DFT results

Cu2InMnSe4 (I-42m)
functional: PBEsol+DMFT
calculated electronic band gap: 0.00 eV

GaSb2Se (C2/m)
functional: HSE12s
calculated electronic band gap: 0.62 eV

YAu4In (Cmmm)
functional: DFT (LDA)
calculated electronic band gap: 0.00 eV

PtZr2SiGe (I4/m), at the lattice parameters of Ti2PtSiGe
functional: hybrid DFT (HSE06)
calculated electronic band gap: 0.00 eV

AlMn3Ta2 (Cmmm), (001) biaxial strain, ε = +2.4%
functional: DFT (r2SCAN)
calculated electronic band gap: 0.00 eV

ordered Pd2Ge0.5Si0.5 (P4/mmm)
functional: hybrid DFT (HSE06)
calculated electronic band gap: 0.00 eV

Co2WTiSi4 (P2/m)
functional: DFT (PBEsol)
calculated electronic band gap: 0.00 eV

Ga4Sb4P5As3 (Pmm2)
functional: hybrid DFT (HSE06)
calculated electronic band gap: 0.00 eV

MgO (R3m)
functional: hybrid DFT (HSE06)
calculated electronic band gap: 5.25 eV
experimental value: MgO (Fm-3m): band gap 7.8 eV

BaZrO3 (I4/mcm)
functional: DD-PBE0
calculated electronic band gap: 5.05 eV
experimental value: BaZrO3 (perovskite, Pm-3m): band gap 5.0 eV (powder, optical spectroscopy)

Mg2BaAs2O8 (R-3)
functional: LAK
calculated electronic band gap: 4.73 eV

ordered Cd0.8Hg0.2S (R-3m), at the lattice parameters of Pb4HgS5
functional: hybrid DFT (HSE06)
calculated electronic band gap: 0.48 eV